Computed values

When scandium sesquioxide (space group #167) is calculated with PET-MAD-S 1.6 (machine-learned potential) (remark: without LO-TO splitting), the top optical phonon is 646 cm⁻¹. In the lab, Sc2O3 (Ia-3) shows a highest zone-centre phonon of 669 cm⁻¹ (powder, Raman). When a sheet of indium(II) telluride (on the lattice of InSe) is calculated with LDA (remark: without LO-TO splitting), the top optical phonon is 231 cm⁻¹. We ran MACE-MPA-0 (machine-learned potential) on CrMoN2 (space group P-6m2) (remark: not the ground state; without LO-TO splitting) and found that its top optical phonon is 471 cm⁻¹. When potassium hexafluororhodate(IV) (space group #164) is calculated with PBEsol (remark: without LO-TO splitting), the top optical phonon is 577 cm⁻¹. We ran rev-vdW-DF2 on Ti2MoAl (space group Fm-3m) (remark: without LO-TO splitting) and found that its top optical phonon is 333 cm⁻¹. We ran PBEsol on fluorite-type cobalt disilicide (-2% uniaxial strain along [111]) (remark: without LO-TO splitting) and found that its top optical phonon is 361 cm⁻¹. We ran PBEsol on In₂Al₃P₂As₃ (space group #160) (at 8 GPa) (remark: without LO-TO splitting) and found that its top optical phonon is 468 cm⁻¹. We ran PBEsol on BaSrTi2O6 (space group P4mm) (+1.5% biaxial strain in the (001) plane) (remark: without LO-TO splitting) and found that its top optical phonon is 743 cm⁻¹.